compound  symmetry  system  method  atomic volume [Å³ per atom]  lab value
HfTaAl  Ima2  -  DFT (LDA)  17.7  -
HfNb4  R-3m  -  hybrid DFT (HSE06)  18.7  -
Zn4HgSTe4  R3m  -  DFT (r2SCAN)  28.0  -
CsClF6  R-3  -  MS1  18.1  -
AgInTe2  R3m  -  revTPSS  33.9  AgInTe2 (I-42d): volume 33.02 Å³/atom (diffraction)
SrPd4O8  R-3m  -  r²SCAN+rVV10  14.8  -
CsZn4BiAs2  P4/mmm  -  PET-OMAD-S (machine-learned potential)  24.3  -
TiMnIr8  P4/m  -  DFT (PBEsol)  13.9  -
YGe2  P6/mmm  -  MS2  21.2  -
ZnIn4As4Se  R3m  -  DFT (PBEsol)  27.2  -
SnPb3Se2Te2  Fmm2  -  WC  31.1  -
Mg2Pd  I4/mmm  -  hybrid DFT (HSE06)  18.0  -
BaCdBiF  P4/nmm  -  WC  26.0  -
GaAl2As3  P3m1  (11-20)-plane biaxial strain: +2.4%  PET-OMat-S (machine-learned potential)  24.5  -
ZnAl4Sb4S  R3m  -  WC  27.6  -
wurtzite CdS  P63mc  (11-20)-plane biaxial strain: +1%  DFT (r2SCAN)  25.7  unstrained CdS (P63mc): volume 25.12 Å³/atom (diffraction)
GaAl5Sb6  Pmm2  -  DFT (LDA)  28.3  -
NbW2Mo5  I4/mmm  -  r²SCAN+SOC  15.9  -
Cu2AlGaTe4  I-4  -  hybrid DFT (HSE06)  27.7  -
Al8In  I4/mmm  -  PET-OMat-S (machine-learned potential)  17.7  -
MgAgAs-type TiPtGe  -  -  MS2  17.3  -
Mg2HgZnTe4  Pmm2  -  PET-OMAD-S (machine-learned potential)  32.2  -
CrAu5  Cmmm  (001)-plane biaxial strain: -2.25%  DFT (r2SCAN)  17.0  -
L12 Fe3Pt  Pm-3m  (111)-plane biaxial strain: -3%  MEAM (force field)  12.2  unstrained Fe3Pt (Pm-3m): volume 12.97 Å³/atom (diffraction)
Lu2CS  P63/mmc  -  DFT (r2SCAN)  17.5  -
ScGaAl2N4  Cm  -3% strain applied along the [001] axis  SevenNet-l3i5+D3(BJ) (machine-learned potential)  11.5  -
Zr2N  P42/mnm  -  r²SCAN+SOC  16.1  -
AgBi3O6  P2/m  -  MACE-MPA-0 (machine-learned potential)  16.0  -
ordered W0.75Mo0.25Ta2  Immm  at 4 gigapascals  N12  16.6  -
SrCaRu2Ge2  P4mm  -  LAK  22.8  -
Ba3GaO  Pm-3m  -  optB88-vdW  31.6  -
GaAl6As5Bi2  R3m  -  DFT (PBEsol)  25.2  -